Simulation summary

| crystal | symmetry | case | experiment | functional | atomic volume [Å3/atom] |
|---|---|---|---|---|---|
| tetragonal Ba₃Al₂Se₆ | No. 139 | - | - | PBEsol | 28.3 |
| CsCl-type CoGa | - | +3.6% [001] uniaxial strain | unstrained CoGa (Pm-3m): volume = 11.98 Å³/atom (diffraction) | PBEsol | 11.5 |
| cubic Rb₃CrTe₄ | No. 217 | -1% isotropic strain within the (001) plane | - | PBEsol | 38.8 |
| rhombohedral Mo₂V₂C₃ | No. 160 | under 4 GPa | - | PBEsol | 10.2 |
| tetragonal CaNi₂As₂ | No. 129 | -3% isotropic strain within the (001) plane | - | PET-OMAD-S (machine-learned potential) | 15.6 |
| monoclinic WAlSe₄ | No. 12 | - | - | LDA | 20.2 |
| cubic Pd₇Pb | No. 225 | under 2 GPa | - | r2SCAN | 15.7 |
| rhombohedral MnPb₃S₂Te₂ | No. 166 | - | - | r2SCAN | 27.9 |
| monoclinic RbSbF₄ | No. 5 | - | - | SevenNet-0 (machine-learned potential) | 21.0 |
| tetragonal Nb₂VW | No. 123 | - | - | vdW-DF3-opt1 | 16.0 |
| monoclinic TiWO₅ | No. 15 | - | - | PBEsol | 14.7 |
| CdAg4As2 | R-3m | - | - | PET-OMat-S (machine-learned potential) | 19.4 |
| rhombohedral Mg₃IrO₆ | No. 148 | -2% isotropic strain within the (0001) plane | - | MACE-MPA-0 (machine-learned potential) | 11.0 |
| cubic Re₃Ir | No. 221 | -1% isotropic strain within the (001) plane | - | r2SCAN | 14.4 |
| Heusler UNi₂In | - | +3.6% isotropic strain within the (001) plane | - | SevenNet-l3i5 (machine-learned potential) | 17.5 |
| trigonal NbW₃S₃Se₅ | No. 156 | under 2 GPa | - | rev-vdW-DF2 | 19.1 |
| Cd4HgZnTe6 | P3m1 | +3% uniaxial strain along [0001] | - | HSE06 | 34.8 |
| tetragonal Nb₈Re | No. 139 | - | - | LDA | 17.0 |
| cubic K₂ZrTaO₆ | No. 225 | - | - | LDA | 13.3 |
| Sn4Ge10SiC | P1 | - | - | PET-OMAD-S (machine-learned potential) | 23.6 |
| tetragonal IrAlO₄ | No. 109 | +2% [110] uniaxial strain | - | MACE-MPA-0 (machine-learned potential) | 10.1 |
| Cd4MgZnSe4Te2 | Pmm2 | at 3 GPa | - | PBEsol | 27.2 |
| monoclinic La₄Rh₂Cu₃Au | No. 8 | +1% isotropic strain within the (001) plane | - | PBEsol | 22.0 |
| tetragonal VW₄Ge₃ | No. 140 | - | - | PBEsol | 14.6 |
| tetragonal CdCu₄S₅ | No. 82 | - | - | BEEF-vdW | 19.7 |
| triclinic C₈H₈O₂Te₂ | No. 2 | - | - | rVV10 | 11.5 |
| tetragonal Ta₅Nb₄ | No. 139 | -3% [001] uniaxial strain | - | PBEsol | 17.4 |
| trigonal Cs₂Li₄UO₆ | No. 164 | - | - | r2SCAN | 14.8 |
| tetragonal Pb₅Sn₃ | No. 123 | - | - | HSE06 | 29.6 |
| cubic Cs₂SiH₆ | No. 225 | - | - | PET-OMAD-S (machine-learned potential) | 16.3 |
| RuAu7 | Fm-3m | - | - | vdW-DF3-opt1 | 16.8 |
| cubic perovskite KMgCl₃ | - | - | - | HSE06 | 24.8 |